Calculated properties

With PET-OMat-S (machine-learned potential), we obtain for CaLaIr4As4 (space group P4/mmm, #123) a mean atomic volume of 19.5 Å³/atom.
With HSE, we obtain for Na3LiMn2Br4Cl4 (space group Pm) a mean atomic volume of 26.0 Å³/atom.
Calculations on Pb2CdSe3 (space group Immm) with HSE yield a mean atomic volume of 27.3 Å³/atom.
With PET-OMat-S (machine-learned potential), we obtain for ordered LaP0.5As0.5 (space group R-3m, #166) a mean atomic volume of 28.7 Å³/atom.
With r²SCAN, we obtain for vacancy-ordered double perovskite Rb2ZrCl6 (space group Fm-3m) a mean atomic volume of 29.6 Å³/atom. When it is measured, the volume is 29.29 Å³/atom (diffraction).
Calculations on Y2LuScO6 (space group P-6m2) with HSE yield a mean atomic volume of 14.1 Å³/atom.
Calculations on CaZrAsPO8 (space group Cm, #8) with HSE yield a mean atomic volume of 13.9 Å³/atom.
Calculations on ZrTiNbSb (space group I4/mmm, #139) with GGA-PBEsol yield a mean atomic volume of 19.0 Å³/atom.
With GGA-PBEsol, we obtain for Rh2WO6 (space group P4_2/mnm, #136) a mean atomic volume of 10.6 Å³/atom.
Calculations on BaTeSe (space group Imm2) with r²SCAN yield a mean atomic volume of 36.1 Å³/atom.
With GGA-PBEsol, we obtain for ZrCu2Si2 (space group Fmmm, #69) (remark: doubtful: it relaxed to a cell whose proportions differ from the given one's by over 8%) a mean atomic volume of 14.1 Å³/atom.
With r²SCAN, we obtain for HfVO4 (space group P21/c) a mean atomic volume of 10.6 Å³/atom.